Computed values

When Na2GaAlO4 [I-4] is calculated with DFT-LDA, the lowest optical phonon at the zone centre (negative if imaginary) is 156.8 cm⁻¹.

We ran HSE06 hybrid DFT on Ag2ScGaSe2Te2 [C2] and found that its density is 5.250 g/cm³, its mean distance to the nearest neighbour is 2.569 Å, its lattice constant a is 8.727 Å, its lattice constant b is 12.11 Å, its lattice constant c is 6.206 Å and its β of the conventional cell is 134.2 °.

When Zn2SCl2 [P-3m1] is calculated with HSE06+D3, the theoretical band gap is 2.62 eV.

We ran HISS on MgCd7C4 [P-43m] (remark: doubtful: the cell and its end members may not have kept one structure) and found that its energy of mixing from Mg2C and Cd2C in the Fm-3m structure is -6.305 meV/atom.

When Pt3Pd3GeSi2 [P-62m] is calculated with PET-OMAD-S (machine-learned potential), the shear modulus (Hill average) is 43.61 GPa, the Young's modulus (Hill average) is 121.9 GPa, the elastic constant C11 is 264.0 GPa, the elastic constant C12 is 191.3 GPa, the elastic constant C13 is 176.3 GPa and the elastic constant C33 is 201.1 GPa.

We ran SG4 on Pb2SnS3 [Immm] ((010) in-plane biaxial strain of +1.5%) and found that its energy relative to the unstrained cell is 5.266 meV/atom and its mean in-plane stress, positive in tension is 2.241 GPa.

When beta-WSi2 ((10-10) in-plane biaxial strain of -1%) is calculated with r2SCAN meta-GGA, the volume is 13.1 Å³ per atom. In experiments on unstrained WSi2 (I4/mmm), the volume is 13.48 Å³/atom (diffraction).

When Si2Ge3C [Imm2] is calculated with r2SCAN meta-GGA, the lattice constant a is 3.681 Å, the lattice constant b is 11.12 Å, the lattice constant c is 5.241 Å, the density is 4.430 g/cm³, the mean distance to the nearest neighbour is 2.141 Å and the shortest distance from C to its first shell of neighbours is 2.000 Å.

We ran rev-vdW-DF2 on HfSn2Se6 [R-3] (+2.4% [11-20] uniaxial strain) and found that its density of states within about 0.2 eV of the Fermi level is 0.306 states/eV per atom, its energy relative to the unstrained cell is 3.541 meV/atom and its uniaxial stress, positive in tension is 1.603 GPa.

When MgCdHg2S4 [I-42m] is calculated with SOGGA11, the lowest optical phonon at the zone centre (negative if imaginary) is 32.58 cm⁻¹.

We ran HSE06 hybrid DFT on CsRb3AuBr3 [Amm2] (remark: doubtful: it includes the strain energy of another functional's geometry) and found that its energy of mixing from Cs4AuBr3 and Rb4AuBr3 in the Cmmm structure is 3.552 meV/atom.

We ran HSE06 hybrid DFT on InGa2P3 [Cmc21] ((100) in-plane biaxial strain of +1.2%) and found that its theoretical smallest direct gap is 1.923 eV.

When BiSbIn2O6 [R3] is calculated with DFT-LDA (remark: doubtful: it includes the strain energy of another functional's geometry), the formation energy is -1.70 eV per atom.

We ran r²SCAN+SOC on Sc2PbGe [Pm] and found that its density of states within about 0.4 eV of the Fermi level is 0.539 states/eV per atom and its energy of mixing from ScPb and ScGe in the Cmcm structure is 80.90 meV/atom.

We ran optB86b-vdW on Ag2ZnSnS4 [I-42m] (+1% biaxial strain in the (001) plane) and found that its volume is 23.0 Å³ per atom.

When GeTe2 [Pbcn] (applied [100]–[001] shear of +2.25%) is calculated with vdW-DF3-opt2, the lowest optical phonon at the zone centre (negative if imaginary) is 11.10 cm⁻¹.

When Mg5S3SeTe [Imm2] is calculated with HSE06 hybrid DFT (remark: doubtful), the hole mass (harmonic mean over directions) is 0.620 m_e.

We ran r2SCAN meta-GGA on NaCuC2 [P4/mmm] and found that its lowest optical phonon at the zone centre (negative if imaginary) is 98.70 cm⁻¹.

When Mo6GaGe [Pm-3] is calculated with DFT-LDA, the formation energy is -0.22 eV per atom.

When Hg3STe2 [Imm2] is calculated with DFT (PBEsol), the lowest optical phonon at the zone centre (negative if imaginary) is 20.62 cm⁻¹.

When BAl2N3 [Cc] (+2% biaxial (100) strain at constant perpendicular cell length) is calculated with r2SCAN meta-GGA, the static dielectric constant is 9.9.

We ran HSE06 hybrid DFT on In2Ga2As3Sb [Cmm2] and found that its hole mass (harmonic mean over directions) is 0.061 m_e.

When A15 V3Pd [Pm-3n] is calculated with LAK, the volume is 14.3 Å³ per atom. Measurements on V3Pd (Pm-3n) find a volume of 14.07 Å³/atom (diffraction).

When Pt3NbSe2Te6 [P3m1] is calculated with r²SCAN-L, the density of states within about 0.4 eV of the Fermi level is 0.586 states/eV per atom.